MACE-MPA-0 (machine-learned potential) gives Ba2TiPbO6 (space group P4/mmm) a VRH shear modulus G of 69.62 GPa, a Hill Young's modulus EH of 175.7 GPa, a C11 of 218.3 GPa, a C12 of 74.49 GPa, a C13 of 74.49 GPa and a C33 of 225.0 GPa.

PBEsol gives ordered Sn₀.₂₅Si₀.₇₅O₂ (space group No. 143) (under biaxial strain of -3% in the (0001) plane) a theoretical lowest direct band-gap energy E_dir of 3.485 eV.

LDA predicts that GeAs₂S₂Te₂ (space group No. 44) (remark: doubtful: it includes the strain energy of another functional's geometry) has a ΔEf of -0.03 eV atom⁻¹.

WC predicts that beta-CsCl has a mean atomic volume of 39.5 Å3/atom. Experiment gives it a volume of 43.24 Å³/atom (diffraction).

HSE06@PBE gives a two-dimensional (2D) nanosheet of Mg₃Pb₂SiCl₁₈ a theoretical lowest direct band-gap energy E_dir of 2.904 eV.

PBE predicts that LiAg₂Al (space group No. 123) (under biaxial strain of +1.5% in the (001) plane) has a lowest ω_opt(Γ) (< 0 if imaginary) of 78.98 1/cm.

GW (G0W0 from PBE) gives rhombohedral KNbO₃ (space group No. 160) a theoretical lowest direct band-gap energy E_dir of 4.586 eV.

PBEsol predicts that Hf₂Ru₂AsP (space group No. 174) has a theoretical band gap of 0.00 eV.

PBEsol gives CoPdSi₂ (space group No. 4) (uniaxial strain ∥ [100]: +2.4%) a mean atomic volume of 12.3 Å3/atom.

GW (G0W0 from PBE) predicts that GaAl2P3 (space group P3m1) has a theoretical lowest direct band-gap energy E_dir of 2.992 eV.

PET-OMAD-S (machine-learned potential) gives ordered Hf₀.₅Zr₀.₅N (space group No. 123) a ΔEf of -1.96 eV atom⁻¹.

rev-vdW-DF2 gives PbO (space group No. 64) a direction-averaged hole mass mh (harmonic mean) of 2.679 m₀.

MACE-MPA-0 (machine-learned potential) predicts that KTlI₂ (space group No. 164) has a VRH shear modulus G of 5.93 GPa, a Hill Young's modulus EH of 15.12 GPa, a C11 of 17.18 GPa, a C12 of 8.04 GPa, a C13 of 7.75 GPa and a C33 of 19.94 GPa.

CHGNet 0.3.0 (machine-learned potential) predicts that CdCo₂O₃ (space group No. 8) has a lowest ω_opt(Γ) (< 0 if imaginary) of 47.05 1/cm.

MS2 gives MnAuP (space group No. 189) a magnetic moment of 1.45 μB per atom.

LDA predicts that NiSb (space group No. 194) (starting from the wurtzite structure) (remark: doubtful) has a mean Fermi speed of 5.767 10⁵ m/s.